Computed values

formula	space group	case	functional	remark	result	expt.
Be$_{2}$Cd$_{2}$S$_{3}$Se	Amm2	at 10 GPa	TASK	-	calculated energy gap 3.16 eV	-
BiCa$_{2}$SbO$_{6}$	R$\bar{3}$	-	DFT-r2SCAN	-	ΔE$_{f}$ -2.22 eV per atom	-
ilmenite-type ZnSiO$_{3}$	R$\bar{3}$	-	DFT-r2SCAN	-	a 4.748 Å; cell length c 13.77 Å; density 5.242 g cm⁻³; average distance from each atom to its closest neighbor 1.811 Å	a = 4.746, c = 13.757 Å (ilmenite), density 5.253 g/cm³ (ilmenite, X-ray density, powder X-ray diffraction)
Mo$_{3}$WTe$_{8}$	Imm2	-	rVV10	-	bulk modulus K 40 GPa	-
Sc$_{4}$Ba$_{3}$O$_{9}$	R$\bar{3}$m	-	DFT-PBEsol	-	static dielectric constant ε$_{0}$ 30.7	-
epsilon-InSe	-	-1.2% biaxial strain in the (0001) plane	PET-OMat-S+D3(BJ) (machine-learned potential)	-	orientation-averaged phonon thermal conductivity at 300 K 7.079 W m⁻¹ K⁻¹; in-plane (⊥ c) lattice thermal conductivity at 300 K 10.01 W m⁻¹ K⁻¹; c-axis κ$_{lat}$ at 300 K 1.212 W m⁻¹ K⁻¹; average lattice thermal conductivity of the isotopically pure crystal at 300 K 7.212 W m⁻¹ K⁻¹	unstrained InSe (R3m): thermal conductivity 8.5 W/(m K) (in the basal plane, 295 K, beam-offset time-domain thermoreflectance); unstrained InSe (γ, R3m): thermal conductivity 1.74 W/(m K) (along c)
ScTaO4	I-4m2	-2.25% uniaxial strain along [001], other dimensions held	DFT-HSE06	-	calculated energy gap 3.68 eV	-
Ni$_{4}$Ti$_{2}$ZrHfGe$_{4}$	Pm	-	DFT-r2SCAN	doubtful	electron effective mass 0.81 m0	-
Ni$_{2}$Sc$_{2}$Si	Immm	-	PET-OMat-S (machine-learned potential)	without LO-TO splitting	highest phonon wavenumber at q = 0 (without LO–TO splitting) 379 1/cm	-
InGaAsSb	P21/m	-	DFT-HSE06	-	density of electronic states g(E) within roughly 0.2 eV on either side of the Fermi level 0.310 states/eV per atom	-
Sc$_{4}$AsP$_{2}$Te	Cmmm	-	DFT-PBEsol	-	density of electronic states g(E) within roughly 0.2 eV on either side of the Fermi level 0.253 states/eV per atom; Hill shear modulus 59.31 GPa; Young's modulus E in the Hill approximation 146.6 GPa; Voigt-Reuss-Hill Poisson ratio ν$_{VRH}$ 0.236; longitudinal wave speed c$_{L}$ in a polycrystal 6.110 km s⁻¹; transverse acoustic velocity v$_{T}$ in polycrystalline form 3.591 km s⁻¹	-
In$_{3}$B$_{2}$As$_{5}$	Imm2	-	DFT-PBEsol	-	atomic volume 21.3 A^3/atom	-
ThCa$_{2}$TeS$_{3}$	Amm2	-	r2SCAN+D3(BJ)-ATM	-	ΔE$_{f}$ -2.21 eV per atom	-
CdAuRhY	Pmmm	-	r2SCAN+SOC	-	density of electronic states g(E) within roughly 0.2 eV on either side of the Fermi level 0.567 states/eV per atom; ⟨v$_{F}$⟩ 5.083 10⁵ m/s	-
CaCdSn3O8	Cm	-	DFT-r2SCAN	-	atomic volume 13.7 A^3/atom	-
Hg$_{2}$STe	P3m1	-	Stillinger-Weber (force field)	without LO-TO splitting	highest phonon wavenumber at q = 0 (without LO–TO splitting) 330 1/cm	-
Ti4S5Te3	P3m1	-1.2% uniaxial strain along [11-20]	HSE06+D3(BJ)	-	calculated energy gap 0.00 eV	-
Ge$_{2}$Sn$_{2}$S$_{3}$Se	R3m	+1.12% shear strain between [1-100] and [0001]	DFT-r2SCAN	doubtful: it relaxed to a cell whose proportions differ from the given one's by over 8%; without LO-TO splitting	highest phonon wavenumber at q = 0 (without LO–TO splitting) 267 1/cm	-
Ni$_{2}$HfP$_{2}$	P$\bar{3}$m1	-	DFT-HSE06	doubtful: the average over energy may be far from the value at the Fermi level itself, and can even change the other way	density of electronic states g(E) within roughly 0.2 eV on either side of the Fermi level 0.380 states/eV per atom	-
CsBeBr3	C2/m	-	optPBE-vdW	-	electron effective mass 0.34 m0	-
CdLi$_{2}$SiSe$_{4}$	I$\bar{4}$	-	r2SCAN+D3(BJ)	-	ΔE$_{f}$ -0.96 eV per atom	-
BaCa3Zn2	P4mm	-	PET-OMat-S (machine-learned potential)	-	atomic volume 33.5 A^3/atom	-
HgZn5S6	P3m1	-	DFT-r2SCAN	-	electron effective mass 0.20 m0	-
Tl$_{2}$HgCdCl$_{2}$	P$\bar{4}$m2	-	DFT-PBEsol	-	highest Γ-point phonon frequency of the simulation cell 111.8 1/cm; E$_{mix}$ (ref. HgTlCl and CdTlCl, both P4/nmm) -8.051 meV/atom	-